First-principles data

tetragonal ordered PbMo<sub>0.5</sub>W<sub>0.5</sub>O<sub>4</sub> (I-4, #82), uniaxial strain ε = -1% along [110] / HSE06@PBE / calculated bandgap: 3.98 eV
orthorhombic tin(II) oxide (Pmn2<sub>1</sub>, #31), +2% strain along [001], no Poisson relaxation / HSE06+D3(BJ) / calculated bandgap: 2.03 eV [experiment: unstrained SnO (P4/nmm): band gap = 0.7 eV]
trigonal PbSiN<sub>2</sub> (P3m1, #156) / HSE06@PBE / calculated bandgap: 1.40 eV
orthorhombic ordered Mo<sub>0.25</sub>W<sub>0.75</sub>Te<sub>2</sub> (Imm2, #44), uniaxial strain ε = -1.5% along [001] / r²SCAN / calculated bandgap: 0.84 eV
berndtite (stannic sulfide) (P-3m1, #164), +0.75% [11-20]/[0001] shear strain / HSE06@PBE (remark: doubtful: the k-points may have missed a band edge, or a crossing of bands) / calculated bandgap: 2.06 eV [experiment: unstrained SnS2 (P-3m1): band gap = 2.17 eV]
cubic perovskite strontium tin oxide / GW (G0W0 from PBE) / calculated bandgap: 2.34 eV [experiment: SrSnO3 (Pnma): band gap = 4.0 eV (approximate value)]
monoclinic ordered In<sub>0.5</sub>Ga<sub>0.25</sub>Al<sub>0.25</sub>Sb<sub>0.25</sub>As<sub>0.75</sub> (Cm, #8), uniaxial strain ε = -4.5% along [100] / B3LYP (remark: doubtful: the step to a band edge, which was taken from another method's bands, may not hold here) / calculated bandgap: 0.82 eV
WSSe, two-dimensional structure, +0.8% equibiaxial in-plane strain / GFN1-xTB (tight binding) / calculated bandgap: 1.97 eV
rhombohedral B<sub>2</sub>CS (R3m, #160), under biaxial strain of +2.4% in the (11-20) plane, other dimensions fixed / revPBE / calculated bandgap: 1.01 eV
PdTe2, sheet, -2% biaxial strain in its plane / HSE06@PBE / calculated bandgap: 1.82 eV
L12 TaCo<sub>3</sub>, at 5 GPa / PBE+SOC / calculated bandgap: 0.00 eV
manganese metagermanate ilmenite, uniaxial strain ε = -3.6% along [0001] / LDA / calculated bandgap: 0.93 eV